r2SCAN gives HfCuSi₂ (space group No. 129) a V/N of 15.1 A^3/atom.
Measurements on Bi12GeO20 (I23) find a volume of 15.82 Å³/atom (diffraction). r2SCAN gives sillenite Bi₁₂GeO₂₀ a V/N of 16.0 A^3/atom.